First-principles data

| compound | symmetry | case | experimental value | functional | remark | result |
|---|---|---|---|---|---|---|
| KTaO2 | No. 160 | - | - | DFT-PBEsol | - | minimum optical phonon frequency ω_min at the Γ point (imaginary modes negative) 118.6 1/cm; mean electronic dielectric constant ε_∞ 7.627; n_avg (long-wavelength limit, mean over directions) 2.762 |
| V2Pb | I4/mmm | - | - | PET-OMat-S (machine-learned potential) | - | minimum optical phonon frequency ω_min at the Γ point (imaginary modes negative) 135.8 1/cm |
| SrCl2 (strontium chloride) | No. 58 | constrained to the CaCl2 lattice | unstrained SrCl2 (Fm-3m): electronic permittivity 2.86 (Lorentz-oscillator analysis of infrared reflectivity), refractive index 1.6 | DFT-PBEsol | - | minimum optical phonon frequency ω_min at the Γ point (imaginary modes negative) -33.39 1/cm; mean electronic dielectric constant ε_∞ 2.972; n_avg (long-wavelength limit, mean over directions) 1.724 |
| YIn2AlP4 | No. 139 | - | - | PET-MAD-S 1.6 (machine-learned potential) | - | minimum optical phonon frequency ω_min at the Γ point (imaginary modes negative) -180.4 1/cm |
| C14H14N4O6 | No. 2 | under uniaxial strain of +3% in the [100] direction, other dimensions fixed | - | PET-MAD-S 1.6+D3(BJ) (machine-learned potential) | - | minimum optical phonon frequency ω_min at the Γ point (imaginary modes negative) 46.77 1/cm |
| CdMoIr2 | P4/mmm | - | - | hybrid DFT (HSE06) | - | minimum optical phonon frequency ω_min at the Γ point (imaginary modes negative) 103.1 1/cm |
| Ta4V3CrFe4 | No. 10 | - | - | PET-OMat-S (machine-learned potential) | - | minimum optical phonon frequency ω_min at the Γ point (imaginary modes negative) 84.97 1/cm |
| Ta4V3 | No. 191 | - | - | DFT-PBEsol | - | minimum optical phonon frequency ω_min at the Γ point (imaginary modes negative) 104.9 1/cm |
| LiScHf2O6 | No. 146 | - | - | DFT-PBEsol | - | minimum optical phonon frequency ω_min at the Γ point (imaginary modes negative) 144.3 1/cm; mean electronic dielectric constant ε_∞ 4.479; n_avg (long-wavelength limit, mean over directions) 2.116; birefringence n_∥ − n_⊥ relative to the optic axis -0.048 |
| Nb5Cu2 | No. 139 | - | - | DFT-PBEsol | - | minimum optical phonon frequency ω_min at the Γ point (imaginary modes negative) 67.37 1/cm |
| V2GaS4 | I41/amd | - | - | DFT-PBEsol | - | minimum optical phonon frequency ω_min at the Γ point (imaginary modes negative) -142.1 1/cm |
| ZnSc2SnO6 | No. 146 | - | - | SevenNet-l3i5 (machine-learned potential) | - | minimum optical phonon frequency ω_min at the Γ point (imaginary modes negative) 88.16 1/cm |
| Li2CdIn | No. 216 | - | - | DFT (r2SCAN) | - | minimum optical phonon frequency ω_min at the Γ point (imaginary modes negative) 121.2 1/cm |
| ordered GaP0.4As0.2Sb0.4 | No. 44 | - | - | PET-OMAD-S (machine-learned potential) | - | minimum optical phonon frequency ω_min at the Γ point (imaginary modes negative) 48.90 1/cm |
| ordered Rb1.5KLi0.5Sb | No. 166 | - | - | PET-OMAD-S (machine-learned potential) | - | minimum optical phonon frequency ω_min at the Γ point (imaginary modes negative) 37.50 1/cm |
| CS2 (carbon disulfide) | No. 62 | - | - | rVV10 | - | minimum optical phonon frequency ω_min at the Γ point (imaginary modes negative) 25.44 1/cm |
| MgIn3 | No. 221 | - | - | DFT-PBEsol | - | minimum optical phonon frequency ω_min at the Γ point (imaginary modes negative) 64.73 1/cm |
| ordered MnS0.5Te0.5 | No. 122 | - | - | MACE-MPA-0 (machine-learned potential) | not the ground state | minimum optical phonon frequency ω_min at the Γ point (imaginary modes negative) 58.28 1/cm |
| CuBi2PbO6 | No. 146 | - | - | MACE-MPA-0 (machine-learned potential) | - | minimum optical phonon frequency ω_min at the Γ point (imaginary modes negative) 34.46 1/cm |
| CaSc2In4 | No. 139 | - | - | DFT-PBEsol | - | minimum optical phonon frequency ω_min at the Γ point (imaginary modes negative) 67.61 1/cm |
| rhombohedral Lu6MoO12 | - | - | - | PBEsol0 | - | minimum optical phonon frequency ω_min at the Γ point (imaginary modes negative) 82.52 1/cm |
| La6Co2Pd | P-31m | - | - | SevenNet-0 (machine-learned potential) | doubtful: it relaxed to a cell whose proportions differ from the given one's by over 8% | minimum optical phonon frequency ω_min at the Γ point (imaginary modes negative) -32.97 1/cm |
| ScPt2Ga7 | No. 139 | - | - | SevenNet-0 (machine-learned potential) | - | minimum optical phonon frequency ω_min at the Γ point (imaginary modes negative) 41.55 1/cm |
| Os2BC | No. 187 | - | - | SevenNet-l3i5 (machine-learned potential) | - | minimum optical phonon frequency ω_min at the Γ point (imaginary modes negative) 34.48 1/cm |
| HfVSi4C6 | No. 8 | - | - | MACE-MPA-0 (machine-learned potential) | - | minimum optical phonon frequency ω_min at the Γ point (imaginary modes negative) 112.8 1/cm |
| Y6IrTeSe | No. 190 | - | - | PET-MAD-S 1.6 (machine-learned potential) | - | minimum optical phonon frequency ω_min at the Γ point (imaginary modes negative) -26.16 1/cm |
| CoPtPdSi3 | No. 99 | - | - | MACE-MPA-0 (machine-learned potential) | doubtful: it relaxed to a cell whose proportions differ from the given one's by over 8% | minimum optical phonon frequency ω_min at the Γ point (imaginary modes negative) -50.45 1/cm |
| GdRhGa | No. 12 | - | - | PET-OMat-S (machine-learned potential) | - | minimum optical phonon frequency ω_min at the Γ point (imaginary modes negative) 45.52 1/cm |
| BeCu2GeSe4 | No. 40 | - | - | MACE-MPA-0 (machine-learned potential) | - | minimum optical phonon frequency ω_min at the Γ point (imaginary modes negative) 47.00 1/cm |
| Ca3NiVO6 | R-3c | - | - | MACE-MPA-0 (machine-learned potential) | - | minimum optical phonon frequency ω_min at the Γ point (imaginary modes negative) 89.80 1/cm |
| Y2NiZn | No. 123 | - | - | WC | - | minimum optical phonon frequency ω_min at the Γ point (imaginary modes negative) 92.83 1/cm |
| Sr2Pd3ZnGe4 | No. 115 | - | - | DFT-PBEsol | - | minimum optical phonon frequency ω_min at the Γ point (imaginary modes negative) 40.62 1/cm |